PBE+D3(BJ) gives the neutral H interstitial (H_i) in trigonal ordered SnSSe0.5Te0.5 in P3m1, no. 156 (36-site supercell) an electronic density of states near the Fermi level (within about 0.4 eV) of 0.283 states/eV per atom. DFT-r2SCAN gives the (001) surface plane of oP10-FeB4 (4.5 Å thick film) (remark: doubtful) an electronic density of states near the Fermi level (within about 0.2 eV) of 0.394 states/eV per atom. HSE06@PBE predicts that monoclinic Ga3Al2InN6 in Pm, no. 6 has a calculated energy band gap of 2.66 eV. DFT-r2SCAN predicts that orthorhombic Al2Ni in Immm, no. 71 has an electronic density of states near the Fermi level (within about 0.2 eV) of 0.258 states/eV per atom and an average electron speed at the Fermi level of 7.849 10⁵ m/s. MACE-MPA-0 (machine-learned potential) predicts that the (11-20) surface plane of rhombohedral ordered Sn0.5Ge0.5Se0.5Te0.5 in R3m, no. 160 (10.6 Å thick film) has a surface energy of 0.29 J/m2. DFT-PBEsol predicts that a neutral vacancy on the Fe sublattice (VFe) in orthorhombic FeMgF4 in Cmmm, no. 65 (24-site supercell) has a mean outward displacement of first-shell atoms from the defect site of 0.122 angstrom and a displacement d_max of the most displaced host atom of 0.201 angstrom. DFT-PBE gives a neutral Sb vacancy (next to 3 Ga and 1 In) in In2GaSbAs2 in P3m1 (36-atom cell, from the pure elements) a defect formation enthalpy ΔH_f of 2.06 eV. DFT-PBE gives the (11-20) surface plane of rhombohedral ordered Cd0.5Zn0.5Te in R3m, no. 160 (4.5 Å thick film) a nearest-neighbor distance averaged over all atoms of 2.653 angstrom, a slab thickness between the outermost nuclei of 2.945 angstrom and a shortest interatomic distance of 2.597 angstrom. DFT-PBE gives the (110) surface plane of CaF2-type CoSi2 (5.7 Å thick film) a nearest-neighbor distance averaged over all atoms of 2.296 angstrom, a slab thickness between the outermost nuclei of 3.801 angstrom and a shortest interatomic distance of 2.282 angstrom. MACE-MPA-0 (machine-learned potential) predicts that the (11-20) surface plane of trigonal LuLa3O6 in P3m1, no. 156 (3.9 Å thick film) has a surface energy of 0.93 J/m2. DFT-PBE predicts that the (0001) surface of rhombohedral YOF in R-3m (12.5 Å film) has a VBM depth below vacuum of 6.09 eV. DFT-PBEsol gives orthorhombic AlAuMn2 in Pmmm, no. 47 a V/N of 14.1 A^3/atom. DFT-PBEsol predicts that neutral antisite Pd on the Si sublattice (PdSi) (site 2 of 2) in monoclinic PdPtSi2 in P21/m, no. 11 (biaxially strained by -3% in the (010) plane (ordered-cell indices), supercell of 32 atoms) has a mean outward displacement of first-shell atoms from the defect site of 0.059 angstrom and a displacement d_max of the most displaced host atom of 0.280 angstrom. PBE+D3 predicts that the (100) surface plane of monoclinic AgKSb2S4 in C2, no. 5 (6.8 Å thick film) has a VBM depth below vacuum of 4.81 eV. DFT-PBEsol predicts that the (11-20) surface plane of trigonal Cd2AsBr in P3m1, no. 156 (4.5 Å thick film) (remark: doubtful: it includes the strain energy of another functional's geometry) has a surface energy of 0.21 J/m2. DFT-r2SCAN predicts that Co3Ir in Pm-3m (remark: doubtful) has a bulk modulus B of 227 GPa. DFT-PBE predicts that hexagonal GaTe in P63/mmc (remark: doubtful: so small a gap may close between the k-points) has a calculated energy band gap of 0.10 eV. Experimentally, GaTe (P63/mmc) has a smallest direct gap of 1.45 eV (film, optical transmission). r²SCAN+rVV10 predicts that a neutral vacancy on the Mn sublattice (VMn) in hexagonal MnB2 in P6/mmm, no. 191 (24-site supercell) has an electronic density of states near the Fermi level (within about 0.4 eV) of 0.215 states/eV per atom, a spin polarization near E_F of 19.06 %, a total magnetic moment per cell of 3.918 μB and a maximum local spin moment of 2.938 μB. DFT-PBEsol predicts that orthorhombic Ta2O5 in Cmmm, no. 65 has a V/N of 13.8 A^3/atom. In the lab, Ta2O5 (Pmmm) shows a volume of 12.73 Å³/atom (diffraction). PET-OMat-S (machine-learned potential) gives orthorhombic Pd2Pt4Si3 in Amm2, no. 38 a V/N of 14.7 A^3/atom. DFT (LDA) predicts that a neutral In vacancy (site 2 of 2) in In2GaAlO6 in R3 (40-atom cell) has a calculated width of the largest electronic gap close to E_F of 1.829 eV and a calculated E_LUMO − E_HOMO of 0.000 eV. PBE0@PBE predicts that the (11-20) surface plane of rhombohedral ordered Mg0.5Cd0.5Te in R3m, no. 160 (13.9 Å thick film) has a calculated energy band gap of 3.03 eV. DFT-r2SCAN predicts that hexagonal Y2Ca2CAs2 in P-6m2, no. 187 (remark: doubtful: the average over energy may be far from the value at the Fermi level itself, and can even change the other way) has an electronic density of states near the Fermi level (within about 0.4 eV) of 0.092 states/eV per atom. rVV10 gives a 2D sheet of orthorhombic ordered W0.5Mo0.5Se2 in Pmma, no. 51 (1-layer-thick film) a cleavage energy E_cl of 0.46 J/m2. PET-OMat-S (machine-learned potential) gives the (110) surface of HfNiSi in F-43m (10.1 Å film) a surface energy of 2.22 J/m2. DFT-r2SCAN predicts that alpha-ZrSi in Pnma has a V/N of 17.7 A^3/atom. When ZrSi (Pnma) is measured, the volume is 17.41 Å³/atom (diffraction). HSE06@PBE predicts that O substituting for F (site 3 of 3) in CdMg3F8 in C2/m (6.25% O) has a calculated E_LUMO − E_HOMO of 3.757 eV, a total magnetic moment per cell of 1 μB and a maximum local spin moment of 0.517 μB. rev-vdW-DF2 predicts that monoclinic ordered SnSe0.625S0.375 in Cm, no. 8 has a directional harmonic mean hole mass ⟨1/m_h*⟩⁻¹ of 0.300 m₀ and an energy relative to the composition-weighted average of SnS and SnSe in their Pnma forms of 6.020 meV atom⁻¹. rev-vdW-DF2 gives hexagonal WNbTe4 in P-6m2, no. 187 a shear modulus (VRH average) of 26.80 GPa, an isotropic Young's modulus in the Voigt–Reuss–Hill (VRH) scheme of 65.68 GPa, an elastic stiffness c11 of 108.3 GPa, an elastic stiffness c12 of 33.72 GPa, an elastic stiffness c13 of 16.36 GPa and an elastic stiffness c33 of 46.44 GPa. MACE-MPA-0 (machine-learned potential) gives the (110) surface plane of orthorhombic GaRhNb2 in Pmmm, no. 47 (4.6 Å thick film) a surface energy of 1.67 J/m2. r²SCAN+D3(BJ) gives monoclinic In6Se5S in Cm, no. 8 an a-axis lattice constant of 20.76 angstrom, a lattice constant b of 3.998 angstrom, a lattice parameter c of 8.709 angstrom, a density of 5.316 g/cm3, a nearest-neighbor distance averaged over all atoms of 2.614 angstrom and an angle β between the conventional lattice vectors a and c of 105.4 degrees. DFT (LDA) predicts that a sheet of Bi2Sb2SeS5 has an E_vac − E_CBM of 5.64 eV.